First-principles data

Experimentally, unstrained TiAl (P4/mmm) has a band gap of 0 eV (metallic, no gap). DFT-r2SCAN gives titanium aluminide (space group #187) (biaxial ε_∥ = -2%, (0001) plane) a calculated band gap of 0.00 eV.
GW (G0W0@PBE) gives zinc-blende HfC (space group F-43m) a calculated band gap of 0.55 eV.